DFT results

Crystal	Space group	System	Method	Remark	Result	measured
rhombohedral ordered AlP0.5As0.5	R3m, #160	ε_[0001] = -3%, uniaxial	PBEsol	-	lattice constant a 3.968 Å; lattice constant c 18.74 Å; density 3.116 g/cm³; mean distance to the nearest neighbour 2.373 Å; shortest distance from As to its first shell of neighbours 2.422 Å; longest distance from As to its first shell of neighbours 2.426 Å	-
rhombohedral ordered Hg0.5Zn0.5S0.5Se0.5	R3m, #160	-	vdW-DF-cx	-	electron effective mass 0.04 electron masses	-
MgGeAs2	I-42d	-	MS2	-	volume 24.7 Å³ per atom	-
trigonal MoRu2Ni2Al4	P3m1, #156	same cell size and shape as MoRu2Pt2Al4	r²SCAN	-	density of states within about 0.2 eV of the Fermi level 0.758 states/eV per atom	-
tetragonal W4N3	I4/mmm, #139	-	LDA	-	density 17.15 g/cm³; mean distance to the nearest neighbour 2.105 Å; lattice constant a 4.201 Å; lattice constant c 8.527 Å; mean distance from the W site to its first shell of neighbours 2.136 Å	-
monoclinic ordered Hf0.25Ti0.75Si	Pm, #6	under +1.5% shear between [100] and [010]	r²SCAN	-	mean distance to the nearest neighbour 2.489 Å; shortest distance from Hf to its first shell of neighbours 2.636 Å; longest distance from Hf to its first shell of neighbours 2.867 Å	-
CrWCN	P3m1	-	SevenNet-l3i5 (machine-learned potential)	-	lowest optical phonon at the zone centre (negative if imaginary) 190.0 cm⁻¹	-
tetragonal BaCr2Sb2S	P4/mmm, #123	-	PET-OMat-S (machine-learned potential)	-	lowest optical phonon at the zone centre (negative if imaginary) 26.69 cm⁻¹	-
tetrataenite (FeNi)	-	+2% equibiaxial strain in (001)	LDA	-	magnetic moment 1.58 μB per atom	unstrained Fe0.5Ni0.5 (alloy, Fm-3m): saturation moment per atom 1.69 μB (experimental value quoted from Swartzendruber et al.)
CuPt-ordered In0.5Ga0.5Sb	-	-	LAK	doubtful: the gap is so narrow that the bands may be crossed or inverted	computed smallest direct gap 0.043 eV	In0.5Ga0.5Sb (alloy, F-43m): band gap 0.34 eV
hexagonal MoRu	P-6m2, #187	-	PBEsol	-	lattice constant a 2.739 Å; lattice constant c 4.402 Å; density 11.44 g/cm³; mean distance to the nearest neighbour 2.710 Å	-
orthorhombic LiHfZr2	Pmm2, #25	-	TPSS	-	density of states within about 0.2 eV of the Fermi level 1.200 states/eV per atom	-
tetragonal MnFeNi6	P4/mmm, #123	-	r²SCAN	-	magnetic moment 1.37 μB per atom	-
rhombohedral ordered Ge0.5Si0.5C	R3m, #160	-	PBE	-	lattice constant a 3.181 Å; lattice constant c 16.30 Å; density 4.353 g/cm³; mean distance to the nearest neighbour 1.778 Å	-
PdSeS	P21/c	+2% uniaxial strain along [001]	rev-vdW-DF2	doubtful	energy relative to the unstrained cell -0.371 meV/atom	-
tetragonal Ge2Sn	I-4m2, #119	-	vdW-DF-cx	-	volume 27.6 Å³ per atom	-
InBN2	P-4m2	-	PBE	-	bulk modulus 204 GPa	-
tetragonal PdNiGe	P4/nmm, #129	+3% equibiaxial strain in (001)	PW91	-	density of states within about 0.2 eV of the Fermi level 0.191 states/eV per atom	-
orthorhombic ordered Ba0.5Ca0.5SnO3	Amm2, #38	-	SevenNet-0 (machine-learned potential)	-	lowest optical phonon at the zone centre (negative if imaginary) 61.76 cm⁻¹	-
monoclinic Nb6CP5	P2/m, #10	at 9 GPa	TPSS	-	density of states within about 0.4 eV of the Fermi level 0.541 states/eV per atom	-
monoclinic Hf2Zr5N7	C2/m, #12	ordering with C2/m symmetry, 38% of pairs unlike	r²SCAN	-	volume 11.9 Å³ per atom	-
perovskite KZnF3	-	ε_[001] = -1%, uniaxial	PBEsol	doubtful	hole mass (harmonic mean over directions) 1.085 m_e	-
orthorhombic BaSr2Ti3O9	Cmmm, #65	-1% equibiaxial strain in (001)	PBEsol	-	energy relative to the unstrained cell 3.205 meV/atom; mean in-plane stress, positive in tension -3.993 GPa	-
trigonal Sn2Ge5Pb	P3m1, #156	-	r²SCAN	-	formation energy 0.17 eV per atom	-